Simulation summary

Q: What does r2SCAN+rVV10 give for the (130) surface of CsTmHgS3 (space group Cmcm) (remark: 4f levels left out)?
A: The semilocal ionisation potential IP = E_vac − E_V is 5.09 eV and the electron affinity χ from a semilocal functional is 2.65 eV.

Q: What does r2SCAN+U give for trigonal BaCrReO6 (space group P312, No. 149)?
A: The density ρ is 5.94 g/cc and the energy relative to competing phases is 41 meV atom⁻¹.

Q: What does r²SCAN give for cubic TiNb4Mo3 (space group Im-3m, No. 229)?
A: The formation energy from the elements is -0.1 eV/atom.

Task: estimate the r²SCAN result for alpha-molybdic anhydride (space group Pnma, No. 62).
Answer: magnetic moment 0.0 Bohr magnetons per atom

Q: What does r²SCAN give for monoclinic copper difluoride?
A: The density ρ is 4.90 g/cc and the cohesive energy of the solid is 3.72 eV/atom.
As measured, it has a density of 4.85 g/cm³ and a cohesive energy of 3.55 eV per atom (heats of formation).

Q: What does r²SCAN give for hexagonal GaAlTe2 (space group P-6m2, No. 187)?
A: The modulus of elasticity in shear is 12 GPa and the modulus of elasticity is 29 GPa.

Q: What does r²SCAN give for the (311) surface of MoAl2 (space group Fddd)?
A: The E_surf is 1.9 J/m².

Q: What does r2SCAN+rVV10 give for LiScSb (space group P4/nmm)?
A: The density ρ is 3.87 g/cc, the energy relative to competing phases is 186 meV atom⁻¹, the cohesive energy of the solid is 3.58 eV/atom and the N(E_F) is 0.41 per eV per atom.

Q: What does r2SCAN+rVV10 give for anhydrite (anhydrous calcium sulfate) (space group Cmcm, No. 63)?
A: The donor level depth E_C − E_D (hydrogenic model) is 256.0 meV, the effective donor Bohr radius a_D is 4.74 Å and the ε_static (point-charge screening) is 6.4.

Q: What does r²SCAN give for the (11-20) surface of AlSiCN (space group P3m1)?
A: The ionization energy is 5.3 eV.

Q: What does the study of a defect (r2SCAN, along one configuration coordinate) give for Ti_W in orthorhombic WO3 (tungstia) (space group Pbcm, No. 57)?
A: The defect emission linewidth (FWHM) at T = 300 K is 0.71 eV and the Huang-Rhys factor of the defect is 20.9.

Q: What does r²SCAN give for orthorhombic Sr2InN (space group Cmcm, No. 63)?
A: The computed bandgap is 0.0 eV.

Q: What does HSE06 give for rhombohedral Sr3Ta4O12F2 (space group R-3m, No. 166)?
A: The computed bandgap is 5.0 eV.

Task: estimate the r²SCAN result for the (110) surface of monoclinic Cs8In2O7 (space group P2_1/c, No. 14) (remark: may be polar).
Answer: E_surf 0.3 J/m²

Task: estimate the r²SCAN result for the (111) surface of monoclinic Sr4Nb5O15 (space group C2/m, No. 12).
Answer: E_surf 1.2 J/m²

Task: estimate the r2SCAN+rVV10 result for the (10-12) surface of hcp scandium.
Answer: vacuum work function 3.0 eV
Experimentally, Sc (P63/mmc) has a work function of 3.5 eV.

Task: estimate the r2SCAN+rVV10 result for tetragonal Ti2VIn (space group P4/mmm, No. 123).
Answer: elongation of the crystal's equilibrium form 1, flatness of the Wulff polyhedron 1.05, relative area of the most exposed facet family in the Wulff construction 20.6 %, weighted surface energy γ̄ (Wulff shape) 2.04 J/m², 5 nm particle formation energy 0.077 eV/atom and equilibrium crystal shape (ECS) sphericity Ψ 0.96

Task: estimate the r²SCAN result for tetragonal Cs4Ca3F10 (space group I4/mmm, No. 139).
Answer: hole polaron level depth (ε_pol − E_VBM) 4.20 eV and self-trapping energy for holes 1.524 eV

Q: What does r2SCAN+rVV10 give for cubic BaCeO3 (barium cerium oxide) (space group Pm-3m, No. 221)?
A: The modulus of elasticity in shear is 57 GPa and the modulus of elasticity is 149 GPa.

Q: What does r2SCAN+rVV10 give for the (110) surface of Y3GaC (space group Pm-3m)?
A: The E_surf is 1.4 J/m².

Task: estimate the r²SCAN result for the (11-21) surface of hexagonal YHgIn (space group P-62m, No. 189).
Answer: r2SCAN-calculated energy of nondissociative adsorption of CH4 -0.28 eV

Q: What does r²SCAN give for orthorhombic ThCu3 (space group Cmcm, No. 63)?
A: The density ρ is 10.35 g/cc, the energy relative to competing phases is 10 meV atom⁻¹, the cohesive energy of the solid is 4.56 eV/atom and the N(E_F) is 0.57 per eV per atom.

Task: estimate the r²SCAN result for trigonal Ca7MgTa32O88 (space group P312, No. 149) (spin polarisation off).
Answer: formation energy from the elements -3.2 eV/atom

Task: estimate the r²SCAN result for orthorhombic Cu3PS4 (copper(I) tetrathiophosphate) (space group Pmn2_1, No. 31).
Answer: bulk modulus B_0 88 GPa